Simulation summary

Calculations on the (010) facet of Pd2Ta [Immm, orthorhombic] (5.8 Å thick layer) with HISS yield a theoretical band-gap energy of 0.0 eV.
Calculations on a neutral Se vacancy (site 1 of 4) in W3SnS4Se4 [Pm] (24-atom cell) with r2SCAN+rVV10 yield a mean radial displacement of the defect's first coordination shell (positive outward) of -0.049 Å and a displacement d_max of the most displaced host atom of 0.486 Å.
Calculations on the (110) surface of LaZrPd2 [P4/mmm] (4.7 Å film) with AM05 yield a work function φ of 2.2 eV.
With OFR2, we obtain for the (001) facet of AuPd3Sn [C2/c, monoclinic] (6.9 Å thick layer) a DOS within ~0.2 eV of EF of 0.494 states/eV per atom.
Calculations on Sn(Mg) in trirutile MgO6Ta2 (1 in every 4 substituted) with mTASK yield a theoretical widest DOS gap near the Fermi level EF of 2.257 eV and a theoretical electronic gap between occupied and empty levels of 0.848 eV. Measurements on undoped MgO6Ta2 (P42/mnm) find a band gap of 4.28 eV (absorption edge in optical transmission).
With DFT-PBEsol, we obtain for the (11-20) facet of AuBaMgZn [R3m, rhombohedral] (9.4 Å thick layer) a work function φ of 3.2 eV.
With DFT-PBEsol, we obtain for Br(C) (next to 6 Zr) in Al4C5Zr2 [C2/m, monoclinic] (1 in every 15 substituted) (remark: doubtful: it relaxed to a cell whose proportions differ from the given one's by over 8%) a DOS within ~0.4 eV of EF of 0.192 states/eV per atom.
Calculations on the (11-20) surface of Ni3Cu [R-3m] (7.4 Å film) with DFT-PBEsol yield a γ_surf of 2.5 J m-2.
Calculations on Sn(Nb) (site 2 of 2) in N6Nb3Ta2V [P-6m2, hexagonal] (1 in every 12 substituted) with DFT-r2SCAN yield a DOS within ~0.4 eV of EF of 0.267 states/eV per atom.
With DFT-PBEsol, we obtain for the (110) facet of S2Sn [I-42d, tetragonal] (10.1 Å thick layer) an electron affinity of 4.9 eV. Measurements on S2Sn (P-3m1) find an electron affinity of 4.2 eV.
With DD-RSH-CAM, we obtain for LiInSi2O6 [C2/c] a theoretical widest DOS gap near the Fermi level EF of 7.755 eV and a theoretical electronic gap between occupied and empty levels of 7.755 eV.
With DFT-r2SCAN, we obtain for the (010) surface of RbGeF2Cl [P21/m] (18.0 Å film) an ionization potential (IP) of 6.1 eV.
Calculations on the (001) facet of Ge3Si3Ta2Ti [C2, monoclinic] (6.7 Å thick layer) with PET-OMat-S (machine-learned potential) yield a γ_surf of 1.8 J m-2.
Calculations on Ru4V5W [P4/mmm, tetragonal] with SevenNet-l3i5 (machine-learned potential) (remark: without LO-TO splitting) yield a maximum zone-center phonon frequency (no LO-TO splitting) of 296 cm-1.
With DFT-r2SCAN, we obtain for Au2S5SeSr2Y2 [Pm, monoclinic] (remark: doubtful) a mh* (harmonic average over directions) of 0.754 m_e.
With DFT-PBEsol, we obtain for Al3Au4Ti4Tl [P-43m, cubic] a cell volume per atom of 19 Å^3/atom.
Calculations on a vanadium-for-Zr substitution (4-fold site) in AlNi4Zr5 [P4/m, tetragonal] (1 in every 15 substituted) with DFT-PBEsol yield a DOS within ~0.4 eV of EF of 0.846 states/eV per atom, a spin polarization near EF of 2.80 %, a total spin moment ms of the cell of 2.035 μB and a maximum local spin moment of 1.913 μB.
With DFT-HSE06, we obtain for the (100) facet of O5Ru2 [C2/m, monoclinic] (7.7 Å thick layer) a work function φ of 6.0 eV.
Calculations on neutral V(W) in MgO6WZn2 [R3, rhombohedral] (vs. pure elements, 40 atoms/cell) with DFT-HSE06 (remark: doubtful: it includes the strain energy of another functional's geometry) yield a formation enthalpy of 17.0 eV.
Calculations on neutral Rh(Ir) in IrNb2Rh [P4/mmm, tetragonal] (32-site supercell) with DFT-r2SCAN yield a DOS within ~0.4 eV of EF of 0.789 states/eV per atom.
Calculations on neutral V(O) in HfOZr [P3m1, trigonal] (27-site supercell) with DFT-PBEsol yield a DOS within ~0.4 eV of EF of 0.415 states/eV per atom.
Calculations on S(Se) in Sc3Se2Si [Immm, orthorhombic] (x_S = 10%) with DFT-r2SCAN yield a cell length a of 3.848 Å, a b lattice parameter of 5.432 Å, a lattice parameter c of 11.67 Å, a doped-site bond distance d_avg, averaged over the 6 nearest neighbours of 2.698 Å and a relative change in volume per atom of -0.850 %.
With DFT-r2SCAN, we obtain for a slab cut parallel to the (100) plane of CoLaOP (≈10 Å thick, La → Lu substitution at the outermost La sites) a theoretical band-gap energy of 0.0 eV.
Calculations on Fe2Ir3Zn [P4/mmm, tetragonal] with OFR2 yield a net magnetization of 0.7 μB per atom.
Calculations on neutral H(i) in ordered Sr0.25Ca0.75Au [P4/mmm, tetragonal] (vs. pure elements, 32 atoms/cell) with DFT-HSE06 (remark: doubtful: it includes the strain energy of another functional's geometry) yield a formation enthalpy of -0.1 eV.
With HSE06+D3, we obtain for Bi3P4S4Sb [P1, triclinic] a cell volume per atom of 27 Å^3/atom.
With r2SCAN+rVV10, we obtain for the (001) facet of CoS4Ti2 [C2/m, monoclinic] (10.2 Å thick layer) a DOS within ~0.2 eV of EF of 0.536 states/eV per atom.
With HISS, we obtain for the (001) facet of Co2Fe [C2/m, monoclinic] (11.9 Å thick layer) a work function φ of 3.7 eV.
Calculations on GeLa2OSnY2 [Cmcm, orthorhombic] with SevenNet-0 (machine-learned potential) yield a ΔEf of -1.5 eV/atom.
Calculations on a (101) film of Ti2Pd (about 12 Å thick, with Mg for the outermost Ti) with DFT-PBEsol yield a DOS within ~0.2 eV of EF of 0.876 states/eV per atom.
Calculations on Na(Ca) in CaCuF5 [P-1, triclinic] (1 in every 4 substituted) with DFT-r2SCAN (remark: not the ground state; doubtful: the cells may be in different spin or electronic states, so their differences needn't come from the stated change) yield a total spin moment ms of the cell of 3 μB.
Calculations on IrNi3Si4 [R3, rhombohedral] with HISS yield a DOS within ~0.4 eV of EF of 0.173 states/eV per atom.